{"formula": "trigonal Mg2O3Zn", "sg": "P-3m1, #164", "xc": "DFT-PBE", "remark": "without LO-TO splitting", "highest-frequency Γ mode without LO–TO splitting [cm⁻¹]": 600}
{"formula": "hexagonal gallium(III) nitride", "case": "+1% biaxial strain in the (0001) plane", "xc": "DFT-PBE", "remark": "without LO-TO splitting", "highest-frequency Γ mode without LO–TO splitting [cm⁻¹]": 646, "measured": "unstrained GaN (P63mc): highest zone-centre phonon 692 cm⁻¹ (300 K, inelastic x-ray scattering)"}
{"formula": "trigonal BaHSiTl", "sg": "P3m1, #156", "xc": "PET-OMat-S (machine-learned potential)", "remark": "without LO-TO splitting", "highest-frequency Γ mode without LO–TO splitting [cm⁻¹]": 732}
{"formula": "rhombohedral N7Sc4Y3", "sg": "R-3m, #166", "case": "R-3m order with 43% unlike pairs", "xc": "MACE-MPA-0+D3(BJ) (machine-learned potential)", "remark": "without LO-TO splitting", "highest-frequency Γ mode without LO–TO splitting [cm⁻¹]": 626}
{"formula": "trigonal Si5Sn", "sg": "P3m1, #156", "xc": "DFT-PBEsol", "remark": "without LO-TO splitting", "highest-frequency Γ mode without LO–TO splitting [cm⁻¹]": 482}
{"formula": "tetragonal Ni2OS", "sg": "P4/mmm, #123", "xc": "PET-MAD-S 1.6 (machine-learned potential)", "remark": "without LO-TO splitting", "highest-frequency Γ mode without LO–TO splitting [cm⁻¹]": 395}
{"formula": "hexagonal MoS4Ta", "sg": "P-6m2, #187", "xc": "PBE+D3(BJ)", "remark": "without LO-TO splitting", "highest-frequency Γ mode without LO–TO splitting [cm⁻¹]": 447}
{"formula": "orthorhombic HfSiTa", "sg": "Pnma, #62", "xc": "DFT-PBE", "remark": "without LO-TO splitting", "highest-frequency Γ mode without LO–TO splitting [cm⁻¹]": 393}